DFT results

Compound  Symmetry  Case  expt.  Theory  Remark  Result
tetragonal Al<sub>3</sub>Cu<sub>2</sub>Rh  P4/mmm  -  -  SCAN  doubtful: it includes the strain energy of another functional's geometry  formation energy -0.65 eV per atom
tetragonal PRe<sub>3</sub>  I-4  -  -  DFT-r2SCAN  without LO-TO splitting  highest zone-center phonon 448 cm⁻¹
cubic Xe  Im-3m  -  -  HSE06+D3  -  volume 72.5 Å³ per atom
monoclinic NbRe<sub>4</sub>Ta<sub>2</sub>  C2/m  -  -  DFT-HSE06  -  volume 15.9 Å³ per atom
tetragonal Al<sub>2</sub>In<sub>2</sub>PbSrTe<sub>8</sub>  P422  -  -  PET-MAD-S 1.6 (machine-learned potential)  -  lowest optical phonon at the zone centre (negative if imaginary) 16.60 cm⁻¹
monoclinic C<sub>4</sub>H<sub>8</sub>N<sub>2</sub>S<sub>2</sub>  C2/c  under an applied pressure of 2 GPa  C4H8N2S2 (C2/c) at ambient pressure: volume = 9.57 Å³/atom (273 K, diffraction)  r2SCAN+rVV10  -  volume 8.4 Å³ per atom
monoclinic C<sub>34</sub>H<sub>22</sub>S<sub>4</sub>  C2/m  -  -  rVV10  doubtful: the cell may not be fully relaxed  hole mass (harmonic mean over directions) 1.445 m_e
monoclinic CdISbSe<sub>2</sub>  C2/m  -  -  SevenNet-0 (machine-learned potential)  without LO-TO splitting  highest zone-center phonon 198 cm⁻¹